Computed values

Crystal  Space group  System  Functional  Remark  Result  experimental value
Hf$_{2}$ZrNb$_{2}$N$_{5}$  R-3m, #166  biaxially strained by -1% in the (0001) plane  MACE-MPA-0 (machine-learned potential)  -  E$_{strain}$ 2.397 meV/atom; average in-plane stress (tensile positive) -3.377 GPa  -
sodium metaniobate (NaNbO$_{3}$)  Pm-3m, #221  -  HSE06@PBE  -  theoretical direct gap E$_{g}$,dir 4.253 eV  NaNbO3 (Pbcm): smallest direct gap 4.45 eV (295 K, spectroscopic ellipsometry)
NaCoCl$_{3}$  Cmcm, #63  +1.6% biaxial strain parallel to (001), zero out-of-plane strain  MACE-MPA-0 (machine-learned potential)  -  E$_{strain}$ 2.555 meV/atom; average in-plane stress (tensile positive) 1.145 GPa  -
scandium orthoaluminate (ScAlO$_{3}$)  I4/mcm, #140  -  DFT (PBE)  -  volume per atom 10 A^3/atom  ScAlO3 (Pnma): volume 9.30 Å³/atom (293 K, diffraction)
CdZnSSe  Pmm2, #25  +1.6% axial strain in the [001] direction  Stillinger-Weber (force field)  -  lowest zone-center optical phonon frequency (negative if imaginary) 125.9 cm⁻¹  -
ordered Cd$_{0.5}$Zn$_{0.5}$O  P4/nmm, #129  -  DFT (PBEsol)  -  ρ 6.073 g/cm3; mean NN distance 2.118 Å; lattice parameter a 4.076 Å; c-axis lattice parameter 6.907 Å; average distance from the Cd site to its 4 nearest neighbors 2.176 Å  -
rhenium ditelluride (ReTe$_{2}$)  Pa-3, #205  -  PET-OMat-S (machine-learned potential)  doubtful: it includes the strain energy of another functional's geometry  relative energy vs. the 2H polytype 84.75 meV/atom  -
titanium(III) nitride (TiN)  -  -0.5% axial strain in the [001] direction  DFT-LDA  -  ρ 5.659 g/cm3; mean NN distance 2.078 Å; min. Ti–1NN distance 2.078 Å; longest center-to-vertex distance in the Ti coordination polyhedron 2.090 Å; mean transverse strain ε$_{trans}$ 0.092 %  unstrained TiN (cubic (fcc), Fm-3m): density 5.4 g/cm³
orthorhombic chromium monoboride  -  +2% axial strain in the [010] direction  DFT-LDA  -  lowest zone-center optical phonon frequency (negative if imaginary) 281.5 cm⁻¹  -
BiCo4NaO7  Cmc2_1, orthorhombic  -  PBE+U  -  volume per atom 14 A^3/atom  -
LaNdB$_{4}$C$_{4}$  P4/m, #83  -  MACE-MPA-0 (machine-learned potential)  -  volume per atom 11 A^3/atom  -
Be$_{3}$ZnS$_{3}$Se  R3m, #160  -  r2SCAN meta-GGA  -  lowest zone-center optical phonon frequency (negative if imaginary) 70.92 cm⁻¹; mean electronic dielectric constant ε$_{∞}$ 5.287; direction-averaged n(0) 2.299; signed birefringence (n$_{ε}$ − n$_{ω}$) 0.020  -
cubic caesium tin bromide  Pm-3m, #221  biaxially strained by -0.5% in the (110) plane  DFT-LDA  -  E$_{strain}$ 0.233 meV/atom; average in-plane stress (tensile positive) -0.202 GPa  -
As$_{2}$STe$_{2}$  R3m, #160  -  PET-MAD-S 1.6 (machine-learned potential)  doubtful: it includes the strain energy of another functional's geometry  E$_{f}$ 0.1 eV/atom  -
HfSiC2  Pm  -  RPBE  -  theoretical E$_{g}$ 0.0 eV  -
TaNbCN  Pm, #6  +3% [100] uniaxial strain, lateral dimensions fixed  r2SCAN meta-GGA  -  mean NN distance 2.049 Å; min. N–1NN distance 2.032 Å; longest center-to-vertex distance in the N coordination polyhedron 2.221 Å  -